Simulation summary

NaLaSn2O6 (I-42m) was studied in WC (remark: doubtful), where its harmonic average of the effective mass of holes over crystal directions equals 1.398 m_e.
silicon dioxide (C2/c) was studied in Vashishta (force field), where its average volume per atom equals 14 Å³/atom. Measurements on SiO2 (C2/c) find a volume of 17.22 Å³/atom (diffraction).
AgTiV2O6 (Cm) was studied in DFT (PBEsol), where its calculated density equals 4.385 g/cm³, its avg. NN distance r_NN equals 1.933 Å, its unit-cell parameter a equals 12.46 Å, its cell parameter along the b axis equals 2.946 Å, its lattice parameter c equals 8.582 Å and its angle β between the conventional lattice vectors a and c equals 121.7 degrees.
MoRe2Se4 (P1) was studied in HSE06@PBE, where its calculated band gap E_g equals 1.7 eV.
Within DFT (PBEsol), AgCu3O2 (R-3m) is found to have a calculated band gap E_g of 0.7 eV.
cubic boron antimonide was studied in DFT (r2SCAN), where its calculated density equals 6.062 g/cm³, its avg. NN distance r_NN equals 2.276 Å, its unit-cell parameter a equals 5.257 Å and its mean bond length between the Sb site and its 4 nearest neighbours equals 2.276 Å.
Hg3Cd3SeTe5 (P3m1) was studied in WC (remark: doubtful: it includes the strain energy of another functional's geometry), where its formation energy equals -0.2 eV per atom.
Within WC, Nb2VN3 (P-6m2) is found to have a DOS near E_F (about ±0.4 eV) of 0.212 states/eV per atom.
h-tungstic oxide (P6/mmm) was studied in DFT (PBEsol), where its conduction-band effective mass equals 0.25 m_e. In experiments on WO3 (P21/c), the electron mass is 0.9 m_e (298 K, approximate value).
Within PBE0, KBiZrTiO6 (Cm) is found to have a calculated band gap E_g of 5.0 eV.
Within DFT (PBE), ordered Cd0.5Mg0.5CS3 (R-3) is found to have a calculated band gap E_g of 0.9 eV.
Within PET-OMAD-S (machine-learned potential), Ca3CdO4 (Cmmm) (remark: without LO-TO splitting) is found to have a maximum zone-center phonon frequency (no LO-TO splitting) of 457 cm-1.
Within DFT (PBEsol), Zr6CP5 (C2/m) is found to have an average volume per atom of 17 Å³/atom.
Within DFT (PBE), a two-dimensional (2D) nanosheet of ordered W0.5Mo0.5Te2 is found to have an average in-plane Young's modulus Y_2D of 81.91 N/m.
Within DFT (PBE), ordered CsAuBr2.5Cl0.5 (Fmm2) (+1.5% biaxial strain in the (001) plane) is found to have a d_max from Cs to its first coordination shell of 4.125 Å and an out-of-plane strain ε_⊥ for the (001) orientation of -0.814 %.
CoPtPd2Si4 (Pm) (-2% uniaxial strain along [010]) was studied in MACE-MPA-0 (machine-learned potential), where its average volume per atom equals 14 Å³/atom.
ordered AlP0.5As0.25Sb0.25 (Pm) was studied in DFT (PBE) (remark: doubtful), where its conduction-band effective mass equals 0.22 m_e.
rock-salt MnO (Fm-3m) was studied in DFT (PBE) (remark: not the ground state), where its calculated density equals 5.351 g/cm³, its avg. NN distance r_NN equals 2.224 Å, its unit-cell parameter a equals 4.449 Å and its mean bond length between the O site and its 6 nearest neighbours equals 2.224 Å. Experiment gives MnO (Fm-3m) a density of 5.365 g/cm³ (manganosite, periclase group) and a = 4.45 Å.
InScN2 (P3m1) was studied in DFT (PBEsol), where its single-crystal elastic constant C33 equals 158.4 GPa and its single-crystal elastic constant C44 equals 48.49 GPa.
Within DFT (PBEsol), Au3In2Sn (C2/m) is found to have a formation energy of -0.1 eV per atom.
cubic strontium titanium oxide (Pm-3m) was studied in DFT (PBE) (remark: doubtful), where its lowest zone-center optical phonon frequency (negative if imaginary) equals -119.2 cm-1.
Within PET-OMat-S (machine-learned potential), Cd3Zn3S5Se (P3m1) (+3% uniaxial strain along [11-20]) is found to have an elastic strain energy of 3.870 meV per atom and an axial stress under uniaxial loading (tensile positive) of 1.713 GPa.
aluminium oxide (R3m) (+2.4% uniaxial strain along [0001]) was studied in DFT (PBEsol), where its average volume per atom equals 9 Å³/atom. In the lab, unstrained Al2O3 (R-3c) shows a volume of 8.47 Å³/atom (diffraction).
TlReS4 (I4_1/amd) was studied in PBE0@PBE, where its calculated band gap E_g equals 2.2 eV.
Within PET-OMat-S (machine-learned potential), PtCo3SnS2 (R-3m) (remark: without LO-TO splitting) is found to have a maximum zone-center phonon frequency (no LO-TO splitting) of 414 cm-1.
Within DFT (PBE), LiMn2N2F2 (Cm) (+1% biaxial strain in the (001) plane) (remark: not the ground state) is found to have a highest spin magnetic moment among all atomic sites of 3.764 Bohr magnetons, an elastic strain energy of 1.085 meV per atom and a mean in-plane stress σ_∥ (positive = tensile) of 1.818 GPa.
Within DFT (r2SCAN), VSeS (P-6m2) is found to have a DOS near E_F (about ±0.4 eV) of 0.219 states/eV per atom, a spin polarization near the Fermi level of -20.31 % and a highest spin magnetic moment among all atomic sites of 0.961 Bohr magnetons.
Within SevenNet-0+D3(BJ) (machine-learned potential), ordered MoS0.5Se0.5Te (P3m1) (+1.5% biaxial strain in the (0001) plane) is found to have an elastic strain energy of 5.720 meV per atom and a mean in-plane stress σ_∥ (positive = tensile) of 2.799 GPa.
ordered Si0.5Ge0.5O2 (F-43m) was studied in DFT (PBEsol), where its calculated direct band gap equals 4.276 eV.
Ca2IrO4 (Cmce) was studied in DFT (r2SCAN), where its calculated density equals 6.268 g/cm³, its avg. NN distance r_NN equals 2.083 Å, its unit-cell parameter a equals 12.44 Å, its cell parameter along the b axis equals 5.348 Å, its lattice parameter c equals 5.358 Å and its mean bond length between the Ir site and its 6 nearest neighbours equals 2.000 Å.
Within DFT (PBE), Al3P2As (P3m1) (+2.4% biaxial strain in the (0001) plane, other dimensions held) is found to have a harmonic average of the effective mass of holes over crystal directions of 0.291 m_e, an elastic strain energy of 14.06 meV per atom and a mean in-plane stress σ_∥ (positive = tensile) of 4.159 GPa.
CoAl2 (Cmmm) was studied in DFT (LDA), where its average volume per atom equals 12 Å³/atom.